Computed values

According to optB86b-vdW, the Nb-V compound Nb6V in C2/m, No. 12 has a DOS within ~0.2 eV of EF of 1.596 states/eV per atom.

At the DFT-LDA level, InSc3O6 in R-3 shows a volume per atom of 12.2 Å^3/atom.

At the TM level, CsRhTe2 (cesium rhodium telluride) in R-3m, No. 166 shows an electron band mass of 0.21 m_0.

At the GGA-PBEsol level, the Fe-Pt-Ni compound FePt2Ni in P4/mmm, No. 123 shows a magnetic moment of 1.17 μB per atom.

At the GGA-PBEsol level, Na2TaBiO6 in R3 (+1.6% biaxial strain in the (0001) plane) shows an E_strained − E_unstrained of 4.592 meV/atom and an average in-plane stress (σxx + σyy)/2 (tensile > 0) of 3.719 GPa.

According to PBEsol+SOC, the Ti-Cu-Al compound TiCu3Al2 in P4/mmm, No. 123 has a theoretical energy gap of 0.00 eV.

According to GGA-PBEsol, LiNb3O8 in Cm has a volume per atom of 13.2 Å^3/atom. In experiments on LiNb3O8 (P21/c), the volume is 11.39 Å³/atom (diffraction).

According to vdW-DF3-opt1, Ti2Ag2NiCuZn2 in P-4m2, No. 115 has a DOS within ~0.2 eV of EF of 0.680 states/eV per atom.

According to GLLB-SC, SrPH in R3m, No. 160 has an electron band mass of 0.44 m_0.

At the r2SCAN+D3(BJ) level, CdZnSnSe4 (cadmium zinc tin selenide) in I-4, No. 82 shows an enthalpy of formation of -0.62 eV/atom.

According to GGA-PBEsol, Zn4SSeTe2 in Amm2, No. 38 has a vt (polycrystal) of 2.234 km s⁻¹ and a Debye temperature from elastic constants of 257.0 K.

At the HSE06 hybrid DFT level, InGaSe2 in P-1 shows a direction-averaged hole mass mh (harmonic mean) of 0.358 m_0.

According to EAM (force field), the Zr-Co compound Zr5Co in P4/mmm, No. 123 (+1.5% shear strain between [100] and [001]) (remark: without LO-TO splitting) has a highest phonon wavenumber at q = 0 (without LO–TO splitting) of 213 1/cm.

According to GGA-PBEsol, the Lu-Sc-Ti-Co compound LuScTi4Co6 in I4/mmm, No. 139 has an enthalpy of formation of -0.38 eV/atom.

According to r2SCAN meta-GGA, L12 PtPd3 in Pm-3m (-3% biaxial strain in the (001) plane) (remark: without LO-TO splitting) has a highest phonon wavenumber at q = 0 (without LO–TO splitting) of 230 1/cm.

At the SCAN level, CaCdCu4O6 (calcium cadmium copper oxide) in Pmm2, No. 25 shows a DOS within ~0.4 eV of EF of 0.281 states/eV per atom.